Computed values

According to PET-OMat-S (machine-learned potential), cubic molybdenum antimonide [Im-3m, #229] (+1% [001] uniaxial strain) has an average volume per atom of 22.6 Å^3/atom.
According to WC, tetragonal B1 Cu1 Ge1 S4 [I-4, #82] has a calculated band gap of 1.56 eV.
According to vdW-DF2, Mn2B [I4/mcm] (+1.5% biaxial strain in the (001) plane) has an average volume per atom of 9.3 Å^3/atom. As measured, unstrained Mn2B (I4/mcm) has a volume of 9.29 Å³/atom (diffraction).
According to PBEsol, tetragonal Mn5 Se1 Te4 [I-4m2, #119] (remark: not the ground state) has a calculated band gap of 0.00 eV.
At the PBEsol level, rhombohedral Au1 Pd2 W1 [R-3m, #166] (remark: without LO-TO splitting) shows a highest-frequency Γ mode without LO–TO splitting of 206 cm⁻¹.
At the RPA@PBEsol level, rhombohedral N2 Ru1 W1 Zr1 [R3m, #160] (remark: doubtful: it includes the strain energy of another functional's geometry) shows a ΔEf of -0.44 eV/atom.
According to HSE06, cubic As4 Co3 Ir1 Ti4 [P-43m, #215] has a calculated band gap of 1.37 eV.
At the PBEsol level, Fe4Ni2ZnGa [P-4m2] shows a density of states within about 0.2 eV of the Fermi energy of 0.560 states/eV per atom, a spin polarization near the Fermi level of -11.08 % and a highest spin moment of any atom of 2.555 Bohr magnetons.